Task: estimate the vdW-DF3-opt2 result for Pt2Mo-type VNi2 (uniaxial [001] strain of +1%).
Answer: volume 11.2 Å³ per atom
In experiments on unstrained VNi2 (Immm), the volume is 11.57 Å³/atom (diffraction).

Task: estimate the PBEsol result for Ti2CoS3 in No. 182 (remark: not the ground state).
Answer: volume 14.1 Å³ per atom

Q: What does rev-vdW-DF2 give for MgGeN2 in R3m (+1% uniaxial strain along [0001])?
A: The volume is 12.2 Å³ per atom.

Task: estimate the LDA result for Ti3S2Se2Te2 in P3m1.
Answer: volume 20.8 Å³ per atom

Q: What does HSE06 give for La3NiAg2 in No. 123?
A: The volume is 26.1 Å³ per atom.

Q: What does PBEsol give for BeCu2BrCl3 in No. 8 (-1.6% isotropic strain within the (010) plane)?
A: The volume is 20.0 Å³ per atom.

Q: What does PBEsol give for Cu2Au7 in No. 162?
A: The volume is 15.9 Å³ per atom.

Q: What does HSE06 give for InAlP2 in No. 115 (at p = 1.5 GPa)?
A: The volume is 22.5 Å³ per atom.

Task: estimate the PBEsol result for MoNi2Al in No. 123.
Answer: volume 12.2 Å³ per atom

Task: estimate the PET-OMat-S (machine-learned potential) result for Au2AlGaS4 in No. 82.
Answer: volume 21.5 Å³ per atom

Task: estimate the PBEsol result for NiCu4 in No. 87 (+1.2% isotropic strain within the (001) plane).
Answer: volume 11.1 Å³ per atom

Task: estimate the r2SCAN result for SiSe2 in No. 122 (+1.2% isotropic strain within the (001) plane).
Answer: volume 26.7 Å³ per atom
Measurements on unstrained SiSe2 (Ibam) find a volume of 28.28 Å³/atom (diffraction).

Q: What does PBEsol give for SnPbGeTe3 in No. 9?
A: The volume is 30.4 Å³ per atom.

Q: What does SevenNet-0 (machine-learned potential) give for MgScNO in No. 51?
A: The volume is 12.6 Å³ per atom.

Q: What does r2SCAN+SOC give for LuAl in Pm-3m?
A: The volume is 21.2 Å³ per atom.

Task: estimate the r2SCAN result for AgAlSe2 in P-4m2.
Answer: volume 24.6 Å³ per atom
Experimentally, AgAlSe2 (I-42d) has a volume of 23.83 Å³/atom (diffraction).

Task: estimate the PBEsol result for Li3TaTe4 in No. 215.
Answer: volume 34.5 Å³ per atom

Q: What does r2SCAN give for VMoN in No. 157?
A: The volume is 11.3 Å³ per atom.

Task: estimate the WC result for Y3Se2SF3 in No. 155.
Answer: volume 17.2 Å³ per atom

Task: estimate the rMS-RPBEl result for In6LuScO2 in No. 225.
Answer: volume 21.7 Å³ per atom

Task: estimate the HSEsol result for CaCu2SiTe4 in No. 121.
Answer: volume 28.8 Å³ per atom

Q: What does PET-OMat-S (machine-learned potential) give for LuTaSe4 in No. 13?
A: The volume is 24.8 Å³ per atom.

Task: estimate the HSE06 result for SrCu2S2 in No. 164.
Answer: volume 18.9 Å³ per atom

Task: estimate the HSE06+D3(BJ) result for SbNTe in No. 14 (+3% isotropic strain within the (001) plane).
Answer: volume 33.8 Å³ per atom